{"compound": "Al3 Ga1 O6", "space_group": "#146", "system": "+2% [11-20] uniaxial strain, lateral dimensions fixed", "method": "DFT (PBEsol)", "m_e* [mₑ]": 0.36}
{"compound": "Mo4 S1 Se7", "space_group": "#6", "method": "DFT-LDA", "remark": "doubtful: it includes the strain energy of another functional's geometry", "ΔH_f [eV atom⁻¹]": -0.8}
{"compound": "Ruddlesden-Popper Sr3Mo2O7", "space_group": "#139", "system": "under biaxial strain of +2% in the (001) plane", "method": "DFT (PBE)", "V/N [Å3/atom]": 14}
{"compound": "Mo1 Ta1 Ti1 W1", "space_group": "#59", "method": "r2SCAN meta-GGA", "V/N [Å3/atom]": 16}
{"compound": "B4PN3", "space_group": "P-43m", "method": "DFT (PBE)", "bulk modulus B [GPa]": 278}
{"compound": "rutile SnO2", "space_group": "P42/mnm", "method": "BLYP", "V/N [Å3/atom]": 13, "experiment": "volume = 11.92 Å³/atom (diffraction)"}
{"compound": "Al2 Ba1 O6 Sn1", "space_group": "#146", "method": "DFT (PBE)", "m_e* [mₑ]": 0.31}
{"compound": "Ge1 Si3 Ti2", "space_group": "#5", "method": "DFT (PBEsol)", "lattice parameter a [Å]": 4.821, "unit-cell parameter b [Å]": 8.270, "lattice parameter c [Å]": 4.911, "theoretical density [g/cc]": 4.918, "mean NN distance [Å]": 2.546, "lattice angle β of the conventional cell [°]": 119.4}
{"compound": "Al1 Ga6 Sb7", "space_group": "#44", "system": "under biaxial strain of +0.5% in the (001) plane", "method": "MACE-MPA-0 (machine-learned potential)", "strain energy [meV per atom]": 0.305, "average in-plane stress (tensile positive) [GPa]": 0.325}
{"compound": "Nb2 O8 Ru1 V1", "space_group": "#71", "system": "under biaxial strain of -2% in the (001) plane", "method": "MACE-MPA-0 (machine-learned potential)", "strain energy [meV per atom]": 14.52, "average in-plane stress (tensile positive) [GPa]": -10.45}
{"compound": "Al2 S1 Se1", "system": "2D sheet", "method": "DFT-LDA", "computed VBM–CBM gap [eV]": 2.0}
{"compound": "Co6 Ge6 Zr1", "space_group": "#191", "system": "under biaxial strain of +3% in the (0001) plane", "method": "PET-MAD-S 1.6 (machine-learned potential)", "strain energy [meV per atom]": 22.12, "average in-plane stress (tensile positive) [GPa]": 8.635}
{"compound": "Au1 Cs1", "space_group": "#221", "method": "DFT (PBEsol)", "harmonic mean of the directional hole effective masses [mₑ]": 0.142}
{"compound": "Ag1 Te1 Tl1", "space_group": "#62", "system": "under biaxial strain of +0.8% in the (001) plane", "method": "HSE06@PBE", "computed minimum direct energy gap [eV]": 1.164}
{"compound": "Al3B5P8", "space_group": "P3m1", "method": "PBE+D3(BJ)", "density of states N(E) averaged over approximately E_F ± 0.4 eV [states/eV per atom]": 0.288}
{"compound": "Ga3 In2 Sb5", "space_group": "#119", "system": "under biaxial strain of +0.8% in the (001) plane", "method": "DFT (PBEsol)", "average in-plane stress (tensile positive) [GPa]": 0.529}
{"compound": "AlB3N3P", "space_group": "P3m1", "system": "at 1 GPa", "method": "GFN1-xTB (tight binding)", "V/N [Å3/atom]": 9}
{"compound": "Ba1 O2 S1 Ti1", "space_group": "#123", "method": "DFT (PBEsol)", "frequency of the lowest Γ-point optical mode (negative values denote imaginary frequencies) [cm⁻¹]": -386.8}
{"compound": "cubic SrCl2", "system": "under biaxial strain of -2% in the (001) plane", "method": "HSE06+D3(BJ)-ATM", "computed VBM–CBM gap [eV]": 6.7, "experiment": "unstrained SrCl2 (Fm-3m): band gap = 7.5 eV"}
{"compound": "Ge1 Si3 Ti3 Zr1", "space_group": "#6", "system": "under biaxial strain of -0.8% in the (001) plane", "method": "DFT (PBEsol)", "V/N [Å3/atom]": 15}
{"compound": "Mo2CuNiAl8", "space_group": "P4/mmm", "method": "DFT (PBE)", "density of states N(E) averaged over approximately E_F ± 0.4 eV [states/eV per atom]": 0.196}
{"compound": "KBiHf2O6", "space_group": "P4/mmm", "method": "MACE-MPA-0 (machine-learned potential)", "V/N [Å3/atom]": 14}
{"compound": "Ga1 Hg1 S1 Se1", "system": "2D sheet, +1% equibiaxial in-plane strain", "method": "DFT-LDA", "density of states N(E) averaged over approximately E_F ± 0.2 eV [states/eV per atom]": 0.344, "strain energy [meV per atom]": 1.503, "average in-plane stress (tensile positive) [N/m]": 0.943}
{"compound": "Hf3 O8 Zr1", "space_group": "#2", "method": "DFT (PBE)", "V/N [Å3/atom]": 11}